Computed values

## La3AlO6 (lanthanum aluminum oxide) (Cmc2_1)
DFT-HSE06 results
theoretical band gap E_g: 5.80 eV

## Ti5Te4 (I4/m)
DFT-r2SCAN results
α_V/3 at 300 K (r2SCAN, full QHA): 17.3 10⁻⁶/K
degree of cancellation of the positive thermal expansivity contribution by negative-γ phonon modes at T = 300 K (r2SCAN meta-GGA): 0.00 %
r²SCAN coefficient of thermal expansion along the direction of lowest expansion at 300 K: 10.5 10⁻⁶/K
r2SCAN linear thermal expansion coefficient (LTEC) along the direction of maximum expansion at 300 K: 25.8 10⁻⁶/K

## Y3Zr2N4 (yttrium zirconium nitride) (C2/m)
DFT-r2SCAN results
shear modulus μ: 111 GPa
elastic modulus: 270 GPa

## BaCaZr2O6 (barium calcium zirconium oxide) (Imm2)
DFT-r2SCAN results
magnetization M: 0.00 μB per atom

## In2MoO4(TeO3)2 (P2_1/c)
DFT-r2SCAN results
average volume per atom: 13.9 Å^3/atom
experiment: volume = 13.66 Å³/atom (293 K, diffraction)

## Mn-Fe compound Mn3Fe (Pmmm)
DFT-r2SCAN results
energy gain of noncollinear order over the lowest collinear state: 0.0 meV per magnetic atom
energy lowering due to spin noncollinearity with the structure frozen: 0.0 meV per magnetic atom
noncoplanar stabilization energy relative to the most stable coplanar or collinear spin configuration: 0.0 meV per magnetic atom
energy gain of the lowest magnetic state found (collinear or noncollinear) over the trial's own order: 0.0 meV per magnetic atom
net magnetic moment per magnetic atom with unconstrained spin directions: 1.40 μ_B
magnetisation μ₀M with spins free to rotate: 1.23 T

## quadruple perovskite LaCu3Fe4O12
DFT-r2SCAN results
theoretical density: 6.25 g/cc
E_compound − E_competing phases: -4 meV per atom
cohesive energy per atom: 5.00 eV per atom
total DOS at the Fermi energy: 0.16 per eV per atom

## Fe-Co-Al compound Fe4CoAl2 (R-3m)
DFT-r2SCAN results
theoretical density: 6.66 g/cc
E_compound − E_competing phases: 54 meV per atom
cohesive energy per atom: 4.58 eV per atom
total DOS at the Fermi energy: 0.53 per eV per atom

## Bi3SbO7 (P-1)
r2SCAN+rVV10 results
theoretical density: 8.79 g/cc
E_compound − E_competing phases: -10 meV per atom
cohesive energy per atom: 4.21 eV per atom

## Ba3SrSb2O9 (P-1), (10-1) surface
DFT-r2SCAN results
remark: perhaps lowered by a distortion
surface energy γ: 1.09 J/m2

## Zn2Ge2Sb3P (C2)
DFT-r2SCAN results
average volume per atom: 26.1 Å^3/atom

## Pd2V8O15 (palladium vanadium oxide) (C2/c)
DFT-r2SCAN results
magnetization M: 0.40 μB per atom

## Ca8As5Br (I-4)
DFT-HSE06 results
theoretical minimum direct band gap: 2.12 eV

## Mg2V2O7 (C2/m)
DFT-HSE06 results
theoretical minimum direct band gap: 4.18 eV

## CoC4H2O4·3H2O (P-1)
r2SCAN+U+rVV10 results
ΔE_f: -0.92 eV per atom

## Ti3GaO (titanium gallium oxide) (Cmcm), (131) surface
DFT-r2SCAN results
surface energy γ: 1.94 J/m2

## K-Mg-Bi compound KMgBi (P4/nmm), compare: elements
RPBE results
GGA-RPBE atomic volume: 36.34 Å^3/atom
RPBE enthalpy of formation ΔH_f at 0 K: -0.478 eV per atom

## BaSi(PO4)2 (C2/m)
DFT-r2SCAN results
ΔE_f: -2.83 eV per atom

## Dy3CrS6 (Pnnm)
DFT-r2SCAN results
theoretical density: 6.10 g/cc
E_compound − E_competing phases: -4 meV per atom

## Sr-Ni-Ga compound Sr2NiGa (R3m)
r2SCAN+rVV10 results
magnetization M: 0.00 μB per atom

## YRh2Si2 (yttrium rhodium silicide) (I4/mmm)
the RPA on formation and cohesion (on r2SCAN's orbitals) results
RPA atomization energy per atom: 6.01 eV per atom
RPA energy of formation ΔE_f: -1.109 eV per atom

## silver bismuth telluride (AgBiTe2) (R-3m)
the RPA on the volume (on r2SCAN's orbitals) results
V_0 (RPA): 29.02 Å^3/atom
experiment: AgBiTe2 (P-3m1): volume = 29.89 Å³/atom (diffraction)

## Cs2HgSnSe4 (cesium mercury tin selenide) (I-42m), (100) surface
DFT-r2SCAN results
surface energy γ: 0.20 J/m2

## MgCd2S3 (Cmc21)
r2SCAN+rVV10 results
magnetization M: 0.00 μB per atom

## zirconium triselenide (ZrSe3) (P2_1/m), carriers: electrons
DFT-HSE06 results
smallest vertical energy difference, up to 5 eV, between the electron band and the next band near the conduction band edge in HSE06: 0.19 eV

## Mg2Ni2H5 (magnesium nickel hydride) (P4/mmm), (001) surface, no spin
DFT-r2SCAN results
surface energy γ: 1.03 J/m2

## Ca2CdP2 (Cmc21)
DFT-r2SCAN results
theoretical density: 3.56 g/cc
E_compound − E_competing phases: -49 meV per atom
cohesive energy per atom: 3.49 eV per atom

## Mn3Ni5 (Cmmm)
DFT-r2SCAN results
theoretical band gap E_g: 0.00 eV

## Ba3V2O7 (barium vanadium oxide) (I4/mmm)
DFT-r2SCAN results
theoretical band gap E_g: 0.00 eV

## SrCl2F8 (I422)
diffusion Monte Carlo on cohesion (with LDA's fixed nodes, against r2SCAN+rVV10) results
ΔE_coh (DMC − DFT): -0.35 eV per atom

## SrCaSi (strontium calcium silicide) (Pnma)
r2SCAN+rVV10 results
magnetization M: 0.00 μB per atom

## chalcopyrite CdSnAs2 (I-42d)
r2SCAN+rVV10 results
energy of the α-NaFeO2-type polymorph relative to this structure: 133 meV per atom